Within PBE, LiSc2GeSi [Cmmm] is found to have a ρ of 3.56 g/cm^3, an energy above the convex hull of competing phases of 91 meV atom⁻¹, a cohesive energy (E_coh) of 4.28 eV per atom and an electronic density of states at the Fermi level N(EF) of 0.69 per eV per atom. Co2O3 [C2/m] was studied in r2SCAN+U+rVV10, where its average volume per atom equals 9.5 A^3/atom. GeB2O3F2 [C2/m] was studied in r2SCAN+D4, where its average volume per atom equals 11.9 A^3/atom. Within r2SCAN+rVV10, the (001) surface of YCBr [C2/m] is found to have an E_surf of 0.12 J m-2. Se [P-3m1] was studied in r2SCAN+D3, where its magnetization M equals 0.00 μ_B/atom. CrVO(PO4) [C2/c] (transition: Néel) was studied in r2SCAN+rVV10 fit to orders, Monte Carlo, where its T_N from exchange constants fitted to spin-configuration energies equals 240 K. Within r2SCAN+rVV10, BrF2 [P1] is found to have a theoretical Eg (direct) of 2.88 eV. Within HSE06, Ba2LuNbO6 [Fm-3m] is found to have a theoretical Eg (direct) of 4.53 eV. Ba2TcO3(OH)2 [P2/m] was studied in r2SCAN, where its largest site-resolved magnetic moment equals 1.53 Bohr magnetons, its Js equals 0.00 T and its energy of the lowest non-ferromagnetic order relative to the ferromagnetic state equals -189 meV per magnetic atom. Within r2SCAN+U, LiCoTiNbO6 [R3] is found to have an average volume per atom of 10.5 A^3/atom. In experiments on Fe3C (Pnma), the formation enthalpy is 5.8 kcal/mol, or 0.0629 eV/atom (α, 298 K). Within r2SCAN, cementite (Fe3C) is found to have an E_f of 0.21 eV per atom. Within r2SCAN+D4, HgH2 [Cmc21] is found to have a lattice energy (E_latt) of 38.6 kJ mol⁻¹. Within HSE06, ilmenite-type MnGeO3 is found to have an Eg (HSE06) of 3.56 eV. In the lab, La4Ti3O12 (R-3) shows a volume of 12.33 Å³/atom (diffraction). Within PBE, La4Ti3O12 [R-3] is found to have an average volume per atom of 12.6 A^3/atom. Within r2SCAN, PN2H [P212121] is found to have a ρ of 2.57 g/cm^3 and a cohesive energy (E_coh) of 4.30 eV per atom. TlCuHfTe3 [Cmcm] was studied in r2SCAN+rVV10, where its magnetization M equals 0.00 μ_B/atom. ordered MgTe0.5S0.5 [P41212] was studied in PBE, where its theoretical band-gap energy equals 2.33 eV. Ce2CoCu3Si4 [P42/nnm] was studied in r2SCAN, where its E_f equals -0.61 eV per atom. Within r2SCAN, Cu2BeSiS4 [I-4] is found to have a ρ of 3.67 g/cm^3, an energy above the convex hull of competing phases of -14 meV atom⁻¹ and a cohesive energy (E_coh) of 4.25 eV per atom. Within PBE, Ba3Mn(CN)3 [P63/m] is found to have a largest site-resolved magnetic moment of 0.81 Bohr magnetons, a Js of 0.00 T, a magnitude of the spin polarisation of the Fermi-level density of states of 0.0 % and an energy of the lowest non-ferromagnetic order relative to the ferromagnetic state of -22 meV per magnetic atom. Within r2SCAN+U+rVV10, MnSnI4 [C2/m] is found to have an average volume per atom of 37.6 A^3/atom. Within r2SCAN, VCrB2 [Amm2] is found to have a theoretical band-gap energy of 0.00 eV. Ni4PdO5 [I4/m] was studied in r2SCAN+U, where its average volume per atom equals 9.7 A^3/atom. Ca2SiB7 [Pnma] was studied in r2SCAN, where its magnetization M equals 0.00 μ_B/atom.